First-principles data

According to DFT-PBEsol, VCoB₃ (space group Cmcm) has a bulk modulus B0 of 311 GPa.

According to DFT (r2SCAN), Ti6GaGe5Sb4Te2 (space group Pmm2) has a bulk modulus B0 of 54 GPa.

According to hybrid DFT (HSE06), AlTaCl₈ (space group C2/m) has a theoretical minimum direct band gap of 3.96 eV and a theoretical electronic band gap Eg with SOC included of 3.85 eV.

According to PET-MAD corrected by r²SCAN+U, by classical dynamics, Cu₂V₄O₁₁ (space group C2/m) (element: Cu, temperature: 600, vacancies: 0) (remark: an upper limit) has a log Cu tracer diffusivity (or upper bound) in the defect-free crystal at 600 K of -7.59 log₁₀ of cm²/s and a base-10 logarithm of the copper ion conductivity (or its upper limit) in the pristine crystal at 600 K from molecular dynamics using a DFT-corrected interatomic potential of -3.11 S/cm.

At the DFT (r2SCAN) level, AuCu3-type YPd₃(221) surface shows a workfunction of 3.87 eV.

At the DFT (r2SCAN) level, Ti₄Ta₂O₁₃ (space group P2/m) shows a crystallographic density Dx of 5.24 g/cm3 and a cohesive energy (E_coh) of 6.99 eV/atom.

At the DFT (r2SCAN) level, V5Si3 (space group I4/mcm) shows an average volume per atom of 12.8 Å³ per atom. As measured, it has a volume of 13.21 Å³/atom (diffraction).

At the DFT (r2SCAN) level, CdIn₃GeN₅(102̄) surface (space group P2₁) shows a specific surface energy of 1.44 J/m².

According to DFT (r2SCAN), Zr₃Te₄(101̄0) surface (space group P6₃/m) (slab: large) has an adsorption energy E_ads of F at the r2SCAN level of -3.45 eV.

At the DFT (r2SCAN) level, Sn₂Ta₂O₇ (space group P2/c) shows a formation energy of -2.46 eV/atom.

At the DFT (r2SCAN) level, HfNb₄Si₂Sb (space group I4/mcm) shows a total magnetic moment per atom of 0.00 Bohr magnetons per atom.

At the r²SCAN+rVV10 level, CaSnTe₂ (space group R3̄m) shows a formation energy of -1.06 eV/atom.